Simulation summary

With r²SCAN, we obtain for Mg<sub>2</sub>Zn<sub>3</sub>S<sub>4</sub>Te (R3m, no. 160) an a of 3.972 angstrom, a unit cell dimension c of 49.49 angstrom, a ρ of 3.687 g/cm3 and a mean distance to the closest neighbouring atom of 2.394 angstrom. Calculations on MnFe<sub>2</sub>Ge<sub>3</sub> (Cmmm, no. 65) with r²SCAN yield an a of 4.987 angstrom, a unit-cell parameter b of 8.678 angstrom, a unit cell dimension c of 4.101 angstrom, a ρ of 7.194 g/cm3 and a mean distance to the closest neighbouring atom of 2.496 angstrom. With HSE, we obtain for C40 CrSi<sub>2</sub> (P6<sub>2</sub>22, no. 180) an a of 4.348 angstrom, a unit cell dimension c of 6.276 angstrom, a ρ of 5.245 g/cm3, a mean distance to the closest neighbouring atom of 2.438 angstrom, a shortest Si nearest-neighbour distance of 2.437 angstrom and a longest center-to-vertex distance in the Si coordination polyhedron of 2.515 angstrom. In the lab, it shows a = 4.424, c = 6.347 Å (single crystal, XRD) and a density of 4910 kg/m³ (C40). Calculations on scheelite-type BaWO<sub>4</sub> (I4<sub>1</sub>/a, no. 88) with HSE yield an a of 5.659 angstrom, a unit cell dimension c of 12.72 angstrom, a ρ of 6.281 g/cm3, a mean distance to the closest neighbouring atom of 1.945 angstrom, a shortest O nearest-neighbour distance of 1.783 angstrom and a longest center-to-vertex distance in the O coordination polyhedron of 1.783 angstrom. Measurements on BaWO4 (I41/a) find a = 5.612, c = 12.706 Å (scheelite) and a density of 6.4 g/cm³ (tetragonal). With r²SCAN, we obtain for W<sub>2</sub>B (I4/mcm, no. 140) an a of 5.559 angstrom, a unit cell dimension c of 4.761 angstrom, a ρ of 17.09 g/cm3, a mean distance to the closest neighbouring atom of 2.382 angstrom, a shortest B nearest-neighbour distance of 2.381 angstrom and a longest center-to-vertex distance in the B coordination polyhedron of 2.382 angstrom. In the lab, it shows a = 5.564 Å (tetragonal) and a density of 17.13 g/cm³ (X-ray density). With HSE, we obtain for BaCaCdSb<sub>2</sub> (Cmc2<sub>1</sub>, no. 36) an a of 4.758 angstrom, a unit-cell parameter b of 18.80 angstrom, a unit cell dimension c of 7.476 angstrom, a ρ of 5.296 g/cm3, a mean distance to the closest neighbouring atom of 3.075 angstrom and a shortest Ca nearest-neighbour distance of 3.178 angstrom. With r²SCAN, we obtain for Al<sub>2</sub>B<sub>3</sub>As<sub>3</sub>Sb<sub>2</sub> (Imm2, no. 44) an a of 3.708 angstrom, a unit-cell parameter b of 3.759 angstrom, a unit cell dimension c of 27.56 angstrom, a ρ of 4.795 g/cm3 and a mean distance to the closest neighbouring atom of 2.247 angstrom. With GGA-PBEsol, we obtain for MgLaNi<sub>2</sub>P<sub>2</sub> (P-3m1, no. 164) an a of 3.962 angstrom, a unit cell dimension c of 6.878 angstrom, a ρ of 6.085 g/cm3 and a mean distance to the closest neighbouring atom of 2.469 angstrom. Calculations on SrTiN<sub>2</sub>O<sub>8</sub> (C2/c, no. 15) (-1.2% equibiaxial strain in (100)) with r²SCAN yield an a of 16.35 angstrom, a unit-cell parameter b of 4.767 angstrom, a unit cell dimension c of 7.678 angstrom, a ρ of 3.554 g/cm3, a mean distance to the closest neighbouring atom of 1.501 angstrom and a shortest Sr nearest-neighbour distance of 2.527 angstrom. Calculations on Ag<sub>3</sub>SbO<sub>4</sub> (P-43n, no. 218) with r²SCAN yield an a of 6.270 angstrom, a ρ of 6.863 g/cm3 and a mean distance to the closest neighbouring atom of 2.075 angstrom. Calculations on SnGe4Te5 (Cm) (-2% uniaxial strain along [100]) with GGA-PBEsol yield an a of 7.294 angstrom, a unit-cell parameter b of 4.214 angstrom, a unit cell dimension c of 17.82 angstrom, a ρ of 6.409 g/cm3, a mean distance to the closest neighbouring atom of 2.879 angstrom and a shortest Te nearest-neighbour distance of 2.848 angstrom. Calculations on Sr<sub>2</sub>CaMgCl<sub>8</sub> (Cmmm, no. 65) (+2% equibiaxial strain in (100)) with HSE yield an a of 9.042 angstrom, a unit-cell parameter b of 9.360 angstrom, a unit cell dimension c of 8.569 angstrom, a ρ of 2.396 g/cm3, a mean distance to the closest neighbouring atom of 2.652 angstrom and a shortest Cl nearest-neighbour distance of 2.516 angstrom. Calculations on Sc<sub>3</sub>GaAl<sub>3</sub>N<sub>7</sub> (R3m, no. 160) (uniaxially strained by +2% along [1-100]) with r²SCAN yield an a of 3.076 angstrom, a unit cell dimension c of 51.44 angstrom, a ρ of 4.595 g/cm3, a mean distance to the closest neighbouring atom of 2.106 angstrom, a shortest Al nearest-neighbour distance of 2.070 angstrom and a longest center-to-vertex distance in the Al coordination polyhedron of 2.157 angstrom. With r²SCAN, we obtain for CaAgBi (P6<sub>3</sub>mc, no. 186) (pressurized to 4 GPa) an a of 4.761 angstrom, a unit cell dimension c of 7.579 angstrom, a ρ of 7.966 g/cm3, a mean distance to the closest neighbouring atom of 2.928 angstrom, a shortest Bi nearest-neighbour distance of 2.850 angstrom and a longest center-to-vertex distance in the Bi coordination polyhedron of 3.491 angstrom. When CaAgBi (P63mc) at ambient pressure is measured, a = 4.802, c = 7.826 Å (powder XRD). Calculations on SrMn<sub>2</sub>N<sub>3</sub> (Cmcm, no. 63) (-2.25% equibiaxial strain in (010)) with r²SCAN yield an a of 7.290 angstrom, a unit-cell parameter b of 9.743 angstrom, a unit cell dimension c of 4.574 angstrom, a ρ of 4.897 g/cm3, a mean distance to the closest neighbouring atom of 1.973 angstrom and a shortest Mn nearest-neighbour distance of 1.759 angstrom. With r²SCAN, we obtain for RuNi<sub>4</sub>Al<sub>5</sub> (P4/mmm, no. 123) (uniaxially strained by +1.5% along [001]) an a of 2.911 angstrom, a unit cell dimension c of 14.31 angstrom, a ρ of 6.443 g/cm3, a mean distance to the closest neighbouring atom of 2.501 angstrom, a shortest Ni nearest-neighbour distance of 2.488 angstrom and a longest center-to-vertex distance in the Ni coordination polyhedron of 2.930 angstrom.